Computed values

compound & space group & system & theory & remark & volume [Å³ per atom] & experiment \\
\hline
NaZn2Ge2 & I4/mmm & +2% uniaxial strain along [001] & DFT-PBEsol & - & 19 & - \\
ordered BiSbSe$_{1.5}$Te$_{1.5}$ & R3m, No. 160 & uniaxial [1$\bar{1}$00] strain of +2% & SevenNet-l3i5+D3(BJ) (machine-learned potential) & - & 30 & - \\
silicon & - & - & DFT-PBE & - & 20 & volume = 20.02 Å³/atom (diffraction) \\
INSb$_4$ & P3m1, No. 156 & - & DFT (LDA) & - & 25 & - \\
potassium gold copper oxide (K$_2$AuCuO$_4$) & Amm2, No. 38 & - & DFT-PBEsol & - & 18 & - \\
Hg2STe & P3m1 & -2% uniaxial strain along [0001] & PET-OMat-S (machine-learned potential) & - & 32 & - \\
C$_2$N$_3$Nb$_4$Zr & R$\bar{3}$m, No. 166 & - & DFT-PBE & - & 11 & - \\
Au3CuSn4 & P2/m & +3% uniaxial strain along [001] & DFT-PBEsol & - & 22 & - \\
cubic perovskite barium ruthenate & Pm$\bar{3}$m, No. 221 & 6 GPa & DFT-r2SCAN & doubtful & 13 & BaRuO3 (R-3m) at ambient pressure: volume = 13.78 Å³/atom (diffraction) \\
scandium tantalate & P$\bar{4}$m2, No. 115 & - & MACE-MPA-0+D3(BJ) (machine-learned potential) & - & 11 & - \\
BaMnAsBi & I4/mmm & - & DFT-PBEsol & - & 27 & - \\
ordered Ga$_{0.5}$Al$_{0.5}$P & P3m1, No. 156 & 10 GPa & RPBE & - & 19 & - \\
titanium tantalum niobium nitride (TiTaNb$_2$N$_4$) & P4/mmm, No. 123 & 4.5 GPa & optB86b-vdW & - & 10 & - \\
CdIn$_2$ intermetallic & Fm$\bar{3}$m, No. 225 & - & BLYP+SOC & - & 32 & - \\
cesium calcium hydride & Pm$\bar{3}$m, No. 221 & - & r2SCAN+D4 & - & 19 & - \\
barium hafnium vanadium sulfide (Ba$_2$HfVS$_6$) & P$\bar{3}$m1, No. 164 & - & PET-OMat-S (machine-learned potential) & - & 24 & - \\